Calculations on sodium lithium aluminum oxide (NaLiAl2O4) [Pc, #7] with MACE-MPA-0 (machine-learned potential) yield a volume of 12 Å³/atom.
Calculations on iron nickel boride (Fe2NiB) [I-4, #82] ((001) in-plane biaxial strain of +1.5%) with SevenNet-l3i5 (machine-learned potential) yield an energy relative to the unstrained cell of 3.592 meV/atom and a mean in-plane stress, positive in tension of 3.997 GPa.
Experiment gives CrSi2 (P6222) a highest zone-centre phonon of 456 cm⁻¹ (the highest Raman-active mode, at 295 K, by Raman spectroscopy, on a single crystal). With PBE, we obtain for CrSi2 [Fm-3m] (remark: without LO-TO splitting) a top optical phonon of 314 cm-1.
Calculations on gold indium selenide (AuInSe2) [P3m1, #156] with PBE yield an energy of formation of -0.3 eV/atom.
Calculations on Nb3Al5 intermetallic [Pmmm, #47] ((001) in-plane biaxial strain of +1.5%) with PET-OMat-S (machine-learned potential) yield an energy relative to the unstrained cell of 4.381 meV/atom and a mean in-plane stress, positive in tension of 2.660 GPa.
With vdW-DF2, we obtain for Hg8S7Se [P3m1] a volume of 28 Å³/atom.
With r2SCAN, we obtain for PtPd5 intermetallic [Pmmm, #47] a theoretical band gap of 0.0 eV.
With r²SCAN+rVV10, we obtain for Pd2TeSe3 [Pc] (-3% biaxial strain in the (001) plane) a density of states within about 0.4 eV of the Fermi level of 0.479 states/eV per atom.
With PBE+U, we obtain for calcium manganese cobalt oxide (CaMnCo4O8) [F-43m, #216] a lattice constant a of 8.383 Å.
Calculations on AgSbBr4 [R-3m, #166] with LDA (remark: doubtful) yield a density of states within about 0.2 eV of the Fermi level of 0.491 states/eV per atom.
With MACE-MPA-0 (machine-learned potential), we obtain for copper zinc oxide (CuZn5O6) [P3m1, #156] a bulk modulus of 129 GPa.
With LDA, we obtain for Ni4SiGe3 [Pmn21] an energy of formation of -0.4 eV/atom.